DFT results

TPSS run on Pd₄PtGe (palladium platinum germanide) (P-6m2), at the lattice parameters of Co₄PtGe finished: density of states within about 0.2 eV of the Fermi energy = 0.557 states/eV per atom
DFT-PBE run on In₄SbAs₃ (P3m1), -1.6% equibiaxial strain in (0001) finished: atomic volume = 30.9 Å3/atom
DFT-PBE run on Au-Cu-Sn compound AuCuSn₂ (P-6m2), -1.6% equibiaxial strain in (0001) finished: atomic volume = 21.1 Å3/atom
DFT (r2SCAN) run on Li-Ni-Hg-Sn compound Li₄NiHg₂Sn (R3m), under uniaxial strain of +1.6% in the [0001] direction, other dimensions fixed finished: computed Eg = 0.00 eV
hybrid DFT (HSE06) run on Hf₃TiO₈ (hafnium titanium oxide) (I-42m), pressurized to 16 GPa finished: computed Eg = 5.12 eV
DFT-PBEsol run on NbSi₅C₆ (P3m1) finished: density of states within about 0.4 eV of the Fermi energy = 0.230 states/eV per atom
DFT-PBEsol run on Ag₃Zn₃Si₂ (silver zinc silicide) (Pmm2) finished: density of states within about 0.2 eV of the Fermi energy = 0.322 states/eV per atom
PBE+D3(BJ) run on α-SnO (P4/nmm), -0.8% biaxial strain in the (001) plane (remark: without LO-TO splitting) finished: highest optical phonon frequency at Γ = 466 1/cm
DFT-PBEsol run on B₄SbAs₂P (P-42m) (remark: doubtful) finished: average electron effective mass = 0.30 mₑ
HSE06@PBE run on orthorhombic sodium tantalate (Pnma), -2% uniaxial strain parallel to [001] finished: computed min. direct gap = 4.432 eV; vs experiment: unstrained NaTaO3 (orthorhombic perovskite, Pnma): band gap = 4.0 eV
MACE-MPA-0 (machine-learned potential) run on HgCdSTe (P-4m2) finished: atomic volume = 31.6 Å3/atom
MACE-MPA-0+D3(BJ) (machine-learned potential) run on Mo₄SSeTe₆ (Pm) finished: incompressibility = 44 GPa
DFT-PBEsol run on HfTi₅N₆ (hafnium titanium nitride) (C2/m), -1.6% uniaxial strain parallel to [100] finished: a = 9.382 Å, lattice parameter b = 4.279 Å, lattice parameter c = 6.060 Å, density = 7.214 g cm⁻³, nearest-neighbor distance averaged over all atoms = 2.083 Å, shortest N–neighbor distance in the first coordination shell = 2.061 Å
DFT (r2SCAN) run on Nb₂WVO₈ (niobium tungsten vanadium oxide) (Cmm2) finished: formation energy from the elements = -2.66 eV atom⁻¹
rev-vdW-DF2 run on PbSe (lead selenide) (Cmcm), pressurized to 4 GPa finished: a = 4.163 Å, lattice parameter b = 11.49 Å, lattice parameter c = 4.405 Å, density = 9.025 g cm⁻³, nearest-neighbor distance averaged over all atoms = 2.820 Å, shortest Se–neighbor distance in the first coordination shell = 2.820 Å; vs experiment: PbSe (clausthalite, Fm-3m) at ambient pressure: density = 8.269 g/cm³ (X-ray)
HSE06+D3(BJ) run on ScAsSe₂Te, 2D sheet, at the lattice parameters of ScSbSe₂Te finished: computed Eg = 0.59 eV
DFT (r2SCAN) run on SrAl₂TaO₆ (strontium aluminum tantalum oxide) (P4/mmm), pressurized to 2 GPa finished: density of states within about 0.2 eV of the Fermi energy = 0.186 states/eV per atom
SevenNet-l3i5 (machine-learned potential) run on Sn₂GeSiO₈ (C2/m) finished: atomic volume = 10.6 Å3/atom
rVV10 run on WMo3S8 (P-6m2) (remark: without LO-TO splitting) finished: highest optical phonon frequency at Γ = 446 1/cm
DFT-PBEsol run on L10 FePd (P4/mmm), at 5 GPa finished: ΔV/V0 = -2.359 %
DFT (r2SCAN) run on GaAlNSb (Pmc2₁) (remark: doubtful) finished: density of states within about 0.2 eV of the Fermi energy = 0.350 states/eV per atom
PET-MAD-S 1.6 (machine-learned potential) run on Sn₃N₄ (tin nitride) (I-43d) finished: polycrystalline shear modulus in the Voigt-Reuss-Hill approximation = 44.52 GPa, isotropic Young's modulus in the Voigt–Reuss–Hill (VRH) scheme = 115.5 GPa, second-order elastic constant C11 = 121.0 GPa, second-order elastic constant C12 = 82.20 GPa, second-order elastic constant C44 = 76.84 GPa, Voigt-Reuss-Hill Poisson ratio ν_VRH = 0.298; vs experiment: Sn3N4 (γ, spinel, Fd-3m): shear modulus = 64 GPa (nanoindentation)
DFT-PBE run on Sc₂PBr₂Cl (Pmmm), biaxially strained by +2% in the (010) plane, cell otherwise fixed finished: nearest-neighbor distance averaged over all atoms = 2.655 Å, shortest Cl–neighbor distance in the first coordination shell = 2.642 Å, longest Cl bond length in the first coordination shell = 2.642 Å
MACE-MPA-0 (machine-learned potential) run on Be₃HgO₄ (beryllium mercury oxide) (Amm2) finished: atomic volume = 10.2 Å3/atom
DFT (LDA) run on Zn₅SSe₃Te (Imm2), -1.5% equibiaxial strain in (001) finished: atomic volume = 22.3 Å3/atom
DFT-PBE run on tetragonal VIr, biaxially strained by +1.5% in the (001) plane, cell otherwise fixed (remark: doubtful) finished: strain energy = 11.46 meV per atom
r2SCAN+rVV10 run on WMoS4 (R3m), +2.4% biaxial strain in the (0001) plane finished: average electron effective mass = 0.60 mₑ
PBE+D3(BJ) run on WSSe (Cm), +1.5% uniaxial strain along [010] finished: hole eff. mass (directional harmonic avg.) = 0.716 mₑ, strain energy = 2.660 meV per atom, σ_uniaxial (tensile > 0) = 2.986 GPa
DFT (r2SCAN) run on Sr₂NiSn₃O₉ (strontium nickel tin oxide) (Fmm2) finished: total magnetic moment per atom = 0.13 μ_B/atom
PBE+D3(BJ) run on Li₁₂Au₄SO₁₁ (Amm2) (remark: doubtful: it includes the strain energy of another functional's geometry) finished: formation energy from the elements = -1.41 eV atom⁻¹
DFT-PBE run on zinc-blende cadmium selenide (F-43m), +1% equibiaxial strain in (001) finished: average electron effective mass = 0.05 mₑ; vs experiment: CdSe (F-43m): electron mass = 0.119 m_e (film, doped, 10.5 nm, 4.2 K, cyclotron resonance)
DFT (LDA) run on Y₂ScInN₄ (yttrium scandium indium nitride) (P2/m) finished: average electron effective mass = 0.25 mₑ